Computed values

Within r2SCAN+D3(BJ)+SOC, neutral Ga on the Pt site (4-fold site) in tetragonal Sr2IrPt3Ga4 (P-4m2) (30 atoms per supercell) is found to have a DOS near E_F (about ±0.4 eV) of 0.443 states/eV per atom.
tetragonal PtCu4 (I4/mmm) was studied in GGA-PBEsol, where its B_0 equals 185 GPa.
A (001)-oriented slab of Y2GeSb (roughly 8 angstroms thick, using the ordered phase's crystallographic axes, outermost yttrium atoms replaced by lutetium) was studied in GGA-PBEsol, where its ⟨d_NN⟩ equals 2.861 angstrom, its z_max − z_min of the atomic positions equals 6.808 angstrom and its separation between a replacement atom and the closest atom in the rest of the thin film equals 2.928 angstrom.
Within r2SCAN+D3(BJ), Nb4TeS7 (P3m1) is found to have a mass density of 4.912 g/cm³, a ⟨d_NN⟩ of 2.494 angstrom, an a-axis lattice constant of 6.799 angstrom, a lattice parameter c of 6.110 angstrom, a mean nearest-neighbour (NN) distance of tellurium for a coordination number of 3 of 2.790 angstrom and a mean nearest-neighbour (NN) distance of sulfur for a coordination number of 3 of 2.472 angstrom.
Within r²SCAN, tetragonal KAuC2(110) (P4/mmm) (14.9 Å thick film) is found to have an ionization energy of 4.99 eV.
monoclinic SbP5(001) (P21/m) (5.4 Å thick film) was studied in SG4, where its CBM depth below vacuum equals 4.36 eV.
Within PBEsol+SOC, orthorhombic Nd2Ni2Al (Immm) is found to have a theoretical band gap E_g of 0.00 eV.
A Cl substitutional on S (site 1 of 8) in monoclinic BeCdZn2S4 (Cm) (site fraction 1/16) was studied in r²SCAN, where its a-axis lattice constant equals 25.76 angstrom, its lattice parameter b equals 3.739 angstrom, its lattice parameter c equals 6.559 angstrom, its mean distance between the dopant and its 4 nearest neighbours equals 2.645 angstrom and its volume change per atom equals 0.219 %.
hexagonal TaFeB4 (P6/mmm) was studied in PBEsol+DMFT, where its theoretical band gap E_g equals 0.00 eV.
A neutral missing Al atom (next to 6 Al and 6 Zr) in trigonal HfZr3Al2C2 (P3m1) (32 atoms per supercell) was studied in r2SCAN-L, where its DOS near E_F (about ±0.4 eV) equals 0.441 states/eV per atom.
Si (P43212) was studied in MACE-MPA-0 (machine-learned potential), where its cell volume per atom equals 18.0 Å3/atom. In experiments on Si (Fd-3m), the volume is 20.02 Å³/atom (298 K, diffraction).
A neutral Sb interstitial in La2Pd4BiSb3 (P-4m2) (30-atom cell) was studied in r2SCAN+D3(BJ)-ATM, where its DOS near E_F (about ±0.4 eV) equals 0.410 states/eV per atom.